First-principles data

compound & space group & system & experiment & functional & calculated band-gap energy [eV] \\
\hline
MgNaAs & P4/nmm & - & - & LDA & 1.07 \\
ordered Cd$_{0.5}$Zn$_{0.5}$S & P$\bar{4}$m2 & - & - & LDA & 1.24 \\
AlBN$_2$ & Cm & +1% biaxial strain in the (001) plane, other dimensions held & - & HSE06@PBE & 4.23 \\
K$_2$Te & Fm$\bar{3}$m & - & - & GW (G0W0 from PBEsol) & 3.64 \\
ordered Cs$_{0.75}$K$_{0.25}$F & Pm$\bar{3}$m & - & - & PBE0@PBE & 8.03 \\
ordered Ga$_{0.5}$Al$_{0.5}$N & R$\bar{3}$m & +0.8% uniaxial strain along [0001] & - & HSE06@PBE & 3.53 \\
PtNa$_2$H$_4$ & I4/mmm & - & - & HSE06 & 3.21 \\
Na$_2$HI & P4/mmm & - & - & HSE06@PBE & 3.72 \\
MoAu & Pm-3m & - & - & r2SCAN & 0.00 \\
cuprite (Cu$_2$O) & - & +1.5% biaxial strain in the (001) plane & unstrained Cu2O (Pn-3m): band gap 2.1 eV (298 K) & GW (G0W0 from LDA) & 1.32 \\
In & Cmce & - & In (I4/mmm): band gap 0 eV (a metal, no gap) & LDA & 0.00 \\
ordered Mg$_{0.5}$Zn$_{0.5}$O & P$\bar{6}$m2 & - & Mg0.5Zn0.5O (alloy): band gap 4.5 eV (film) & HSE06@PBE & 3.00 \\
OsO2 & P42/mnm & +2% biaxial strain in the (001) plane & - & r2SCAN & 0.00 \\
CuZr & P4/nmm & - & - & PBEsol & 0.00 \\
cubic ZnS & - & - & band gap 3.7 eV (zinc blende) & PBE & 2.01 \\
CaCsH$_3$ & Pm$\bar{3}$m & - & - & PBEsol0 & 4.75 \\
fluorite-type LuH$_2$ & - & +2.25% biaxial strain in the (001) plane, other dimensions held & unstrained LuH2 (cubic fluorite, Fm-3m): band gap 0 eV (metallic, no gap) & PBEsol & 0.00 \\
ordered In$_{0.5}$Al$_{0.5}$N & R3m & +3% biaxial strain in the (0001) plane & In0.5Al0.5N (alloy, wurtzite, P63mc): optical gap 2.56 eV (film, sputtered on sapphire, degenerate n-type 10^20-10^21 cm-3, Burstein-Moss shifted) & PBE & 0.84 \\
cubic Rb$_2$Se & - & -1.2% biaxial strain in the (001) plane & - & GLLB-SC & 5.02 \\
Tl2InGaSe4 & I-42m & - & - & HSE06@PBE & 0.87 \\
γ-Mg$_2$SiO$_4$ & - & +1.6% biaxial strain in the (001) plane, other dimensions held & unstrained Mg2SiO4 (Pnma): optical gap 8.4 eV (optical absorption and reflectivity) & HSE06@PBE & 6.59 \\
VTiC$_2$ & P$\bar{4}$m2 & on the lattice of TiSiC2 & - & WC & 0.00 \\
ordered Mg$_{0.5}$Cd$_{0.5}$Te & P$\bar{4}$m2 & - & - & PBE & 1.40 \\
ordered Hf$_{0.5}$Zr$_{0.5}$SiO$_4$ & I$\bar{4}$m2 & - & - & HSE06@PBE & 6.98 \\